DFT results

crystal  space group  case  theory  volume [Å³/atom]  measured
α-lithium metaborate  -  biaxially strained by -0.5% in the (001) plane  PET-MAD-S 1.6 (machine-learned potential)  9.2  unstrained LiBO2 (P21/c): volume = 9.26 Å³/atom (diffraction)
Pb3SnO4  Pm  +1% biaxial strain in the (001) plane  rev-vdW-DF2  19.5  -
AlVO<sub>3</sub>  R-3, No. 148  biaxially strained by -4.5% in the (0001) plane  MACE-MPA-0 (machine-learned potential)  9.2  -
Pb<sub>6</sub>SeTe<sub>5</sub>  P-3m1, No. 164  under uniaxial strain of -1% in the [11-20] direction  DFT (r2SCAN)  33.8  -
niobium nitride  I4<sub>1</sub>md, No. 109  -  MACE-MPA-0 (machine-learned potential)  11.0  NbN (Fm-3m): volume = 10.47 Å³/atom (diffraction)
Al<sub>7</sub>Fe<sub>16</sub>Y<sub>6</sub>  Fm-3m, No. 225  -  DFT-PBE  15.8  -
Sc6BN7  C2/m  -  r2SCAN+rVV10  10.7  -
WHfO<sub>4</sub>  Pc, No. 7  -  DFT-PBE  11.7  -
Al<sub>4</sub>Sb<sub>3</sub>Bi  P-4m2, No. 115  -  SevenNet-0+D3(BJ) (machine-learned potential)  29.9  -
Mo<sub>2</sub>WC<sub>3</sub>  P-6m2, No. 187  -  PET-OMAD-S (machine-learned potential)  10.2  -
HfTiCrN<sub>3</sub>  Imm2, No. 44  biaxially strained by +1% in the (001) plane  DFT-PBEsol  10.0  -
InBSCl<sub>4</sub>  F-43m, No. 216  -  DFT-PBEsol  23.6  -